DFT results

In₅N₂P₂As (No. 44)
functional: hybrid DFT (HSE06)
calculated lowest direct band-gap energy E_dir: 0.295 eV

W₂BiCuO₈ (No. 1), -1% equibiaxial strain in (001)
functional: hybrid DFT (HSE06)
calculated lowest direct band-gap energy E_dir: 2.329 eV
experiment: unstrained W2BiCuO8 (P1): smallest direct gap 1.91 eV (powder, UV-visible absorption)

Rb5H4Cl (Immm)
functional: r2SCAN+D4
calculated lowest direct band-gap energy E_dir: 3.651 eV

diindium tritelluride (No. 11), in the unit cell of Sc₂Te₃
functional: DFT (r2SCAN)
calculated lowest direct band-gap energy E_dir: 0.434 eV
experiment: unstrained In2Te3 (F-43m): smallest direct gap 1.14 eV (298 K)

CdCu₂GeTe₄ (No. 121)
functional: r2SCAN0
calculated lowest direct band-gap energy E_dir: 1.439 eV

Al₂CuSe₃I (No. 8), external pressure of 4 GPa
functional: hybrid DFT (HSE06)
calculated lowest direct band-gap energy E_dir: 2.441 eV

Ag2CdGeTe2Se2 (C2), -0.75% biaxial strain in the (100) plane
functional: hybrid DFT (HSE06)
calculated lowest direct band-gap energy E_dir: 0.740 eV
strain-induced change in total energy: 0.481 meV atom⁻¹
mean biaxial stress (tension positive): -0.352 GPa

BiLi₂Na (No. 160)
functional: B3PW91
calculated lowest direct band-gap energy E_dir: 0.903 eV

tetragonal potassium azide, ε_[100] = -3%, uniaxial
functional: DD-r2SCANH
calculated lowest direct band-gap energy E_dir: 7.646 eV

wurtzite SiGe, external pressure of 6 GPa
functional: hybrid DFT (HSE06)
calculated lowest direct band-gap energy E_dir: 1.346 eV

Cs3Au2I (Immm), -3% uniaxial strain along [001]
functional: hybrid DFT (HSE06)
calculated lowest direct band-gap energy E_dir: 3.317 eV
strain-induced change in total energy: 1.248 meV atom⁻¹
uniaxial stress (+ tensile, − compressive): -0.241 GPa

Cd₃Ge₃S₂Se₂Te₂ (No. 8)
functional: DFT (r2SCAN)
calculated lowest direct band-gap energy E_dir: 0.619 eV

Cs4Sr4AsPBi2 (I4mm)
functional: HSEsol
calculated lowest direct band-gap energy E_dir: 1.535 eV

Ga₄SrO₇ (No. 15), ε_[010] = +0.75%, uniaxial
functional: hybrid DFT (HSE06)
calculated lowest direct band-gap energy E_dir: 4.355 eV

MgSnSeTe (No. 186)
functional: LDA+SOC
calculated lowest direct band-gap energy E_dir: 0.953 eV

NaBiTi2O6 (Imm2), on the lattice of NaBiHf2O6
functional: MS2
calculated lowest direct band-gap energy E_dir: 3.045 eV
experiment: unstrained Bi0.5Na0.5TiO3 (rhombohedral perovskite, R3c): band gap 3.07 eV (powder, UV-vis absorption)

AlScN₂ (No. 160), external pressure of 6 GPa
functional: DFT (PBEsol)
calculated lowest direct band-gap energy E_dir: 3.132 eV

InZnNO (No. 26)
functional: HISS+SOC
calculated lowest direct band-gap energy E_dir: 1.944 eV

Y₂SH₄ (No. 166)
functional: DFT (PBEsol)
calculated lowest direct band-gap energy E_dir: 1.008 eV

PdRb₂OSe (No. 44), sheared by +1.8% between the [010] and [001] axes
functional: BLYP
calculated lowest direct band-gap energy E_dir: 1.197 eV

B₄PAsSb₂ (No. 25), external pressure of 3 GPa
functional: r2SCAN+D4
calculated lowest direct band-gap energy E_dir: 0.343 eV

SnAgNaMgS₄ (No. 82), ε_[001] = +0.8%, uniaxial
functional: DD-RSH-CAM
calculated lowest direct band-gap energy E_dir: 3.340 eV

MoLuO₄Cl (No. 2)
functional: DSH+SOC
calculated lowest direct band-gap energy E_dir: 5.735 eV

PbZn3Se4 (P-43m)
functional: hybrid DFT (HSE06)
calculated lowest direct band-gap energy E_dir: 2.301 eV

In₂MgGeN₄ (No. 121), -1% equibiaxial strain in (100)
functional: hybrid DFT (HSE06)
calculated lowest direct band-gap energy E_dir: 1.998 eV
strain-induced change in total energy: 1.712 meV atom⁻¹
mean biaxial stress (tension positive): -2.054 GPa

Pb3CdSnTe5 (R3m)
functional: B3LYP
remark: doubtful: it relaxed to a cell whose proportions differ from the given one's by over 8%
calculated lowest direct band-gap energy E_dir: 1.779 eV

Cd₅Se₃Te₂ (No. 160)
functional: mBEEF
calculated lowest direct band-gap energy E_dir: 0.748 eV
experiment: CdSe0.6Te0.4 (hexagonal, P63mc): band gap 1.55 eV (film, optical absorption)

lithium zinc orthophosphate (No. 82), +1% [100] uniaxial strain, lateral dimensions fixed
functional: optB88-vdW+U
calculated lowest direct band-gap energy E_dir: 5.495 eV

InAlPAs (Cm)
functional: DFT (r2SCAN)
calculated lowest direct band-gap energy E_dir: 1.576 eV

InGaBAlP₄ (No. 6), ε_[001] = -2.4%, uniaxial
functional: RS-DDH
calculated lowest direct band-gap energy E_dir: 1.166 eV

SnPb₃Te₄ (No. 12)
functional: DFT (PBEsol)
calculated lowest direct band-gap energy E_dir: 0.399 eV

BaZnO2 (R-3m)
functional: hybrid DFT (HSE06)
calculated lowest direct band-gap energy E_dir: 4.607 eV